{"compound": "Li2BaSiO4", "space_group": "I-42m", "system": "-2% biaxial strain in the (100) plane", "method": "r2SCAN", "volume [Å³ per atom]": 12.1, "measured": "unstrained Li2BaSiO4 (P63cm): volume 12.55 Å³/atom (298 K, diffraction)"}
{"compound": "Ni₃Ga", "space_group": "I4/mmm, #139", "method": "HSE06", "volume [Å³ per atom]": 11.1}
{"compound": "K₃Tl₂AuO₂Te", "space_group": "P-4m2, #115", "method": "r2SCAN+D3(BJ)-ATM", "volume [Å³ per atom]": 28.5}
{"compound": "Ta₃NbO₁₀", "space_group": "P1, #1", "system": "uniaxial strain ε = +1.5% along [100]", "method": "PET-OMat-S+D3(BJ) (machine-learned potential)", "volume [Å³ per atom]": 12.2}
{"compound": "BeMg3S4", "space_group": "I-42m", "method": "PBEsol", "volume [Å³ per atom]": 20.2}
{"compound": "TiCoFe4", "space_group": "F-43m", "method": "PET-OMat-S (machine-learned potential)", "volume [Å³ per atom]": 12.1}
{"compound": "C₄H₅N₃O₂", "space_group": "P1, #1", "system": "pressure: 8 GPa", "method": "r2SCAN+D3(BJ)", "volume [Å³ per atom]": 7.3, "measured": "C4H5N3O2 (P1) at ambient pressure: volume 9.69 Å³/atom (105 K, diffraction)"}
{"compound": "barium titanium selenide", "space_group": "P3m1, #156", "method": "PBEsol", "volume [Å³ per atom]": 26.1}
{"compound": "Ag₃In", "space_group": "I4/mmm, #139", "system": "uniaxial strain ε = +0.8% along [001]", "method": "r2SCAN", "volume [Å³ per atom]": 18.4, "measured": "unstrained Ag3In (Pm-3m): volume 17.79 Å³/atom (diffraction)"}
{"compound": "LuVNO", "space_group": "P4/mmm", "system": "+1.5% biaxial strain in the (001) plane", "method": "r2SCAN", "volume [Å³ per atom]": 12.0}
{"compound": "Sr₂ZnPBi", "space_group": "Cmc2₁, #36", "system": "pressure: 4 GPa", "method": "PET-MAD-S 1.6 (machine-learned potential)", "volume [Å³ per atom]": 26.6}
{"compound": "germanium", "space_group": "P4₃2₁2, #96", "method": "r2SCAN", "volume [Å³ per atom]": 20.9, "measured": "volume 20.45 Å³/atom (diffraction)"}
{"compound": "Hf₄TiNbN₆", "space_group": "P3m1, #156", "method": "LDA", "volume [Å³ per atom]": 10.7}
{"compound": "sodium tetraselenophosphate", "space_group": "Pmn2₁, #31", "method": "r2SCAN", "volume [Å³ per atom]": 29.7}
{"compound": "FeCoPt5", "space_group": "R3m", "system": "+1% uniaxial strain along [0001]", "method": "PBEsol", "volume [Å³ per atom]": 14.1}
{"compound": "iron trihydride", "space_group": "Pm-3m, #221", "method": "rSCAN", "volume [Å³ per atom]": 4.4}
{"compound": "MoRuCo", "space_group": "P6₃/mmc, #194", "method": "r2SCAN", "volume [Å³ per atom]": 13.0}
{"compound": "Ta₅V₂", "space_group": "R-3m, #166", "method": "LDA", "volume [Å³ per atom]": 16.0}
{"compound": "Mo₃Co₂Ni", "space_group": "P-6m2, #187", "method": "PBEsol", "volume [Å³ per atom]": 12.8}
{"compound": "CdMgSeTe", "space_group": "Pmn21", "method": "HSE06", "volume [Å³ per atom]": 30.6}
{"compound": "Ge₂SnS₃", "space_group": "P-3m1, #164", "method": "r2SCAN", "volume [Å³ per atom]": 21.2}
{"compound": "RhLi₇", "space_group": "Fm-3m, #225", "method": "LDA", "volume [Å³ per atom]": 14.4}
{"compound": "Hf₂Ir₂Co₂InGa", "space_group": "P-4m2, #115", "method": "PBEsol", "volume [Å³ per atom]": 15.3}
{"compound": "C₁₀H₁₀AuN₂S₈", "space_group": "P-1, #2", "method": "rVV10", "volume [Å³ per atom]": 13.2, "measured": "volume 13.30 Å³/atom (150 K, diffraction)"}
{"compound": "Al3S4", "space_group": "C2/m", "method": "LDA", "volume [Å³ per atom]": 16.9}
{"compound": "Ta₂MnPd₉", "space_group": "P4/mmm, #123", "method": "r2SCAN+rVV10", "volume [Å³ per atom]": 15.0}
{"compound": "MgLaLuO4", "space_group": "Aem2", "method": "MACE-MPA-0 (machine-learned potential)", "volume [Å³ per atom]": 13.1}
{"compound": "C₂H₂Cl₄", "space_group": "P2₁/c, #14", "method": "r2SCAN+D3(BJ)", "volume [Å³ per atom]": 17.3, "measured": "volume 18.25 Å³/atom (150 K, diffraction)"}
{"compound": "Ta₂WCo₉", "space_group": "R3m, #160", "method": "MACE-MPA-0 (machine-learned potential)", "volume [Å³ per atom]": 12.0}
{"compound": "CuAg₃V₄O₁₂", "space_group": "Immm, #71", "method": "CHGNet 0.3.0 (machine-learned potential)", "volume [Å³ per atom]": 10.5}
{"compound": "Ti₂NbMoSi₄", "space_group": "Pmmm, #47", "method": "PBEsol", "volume [Å³ per atom]": 14.5}
{"compound": "C15 NbCo2", "space_group": "Fd-3m", "system": "-1.2% uniaxial strain along [111]", "method": "r2SCAN-L", "volume [Å³ per atom]": 12.4, "measured": "unstrained NbCo2 (Fd-3m): volume 12.95 Å³/atom (diffraction)"}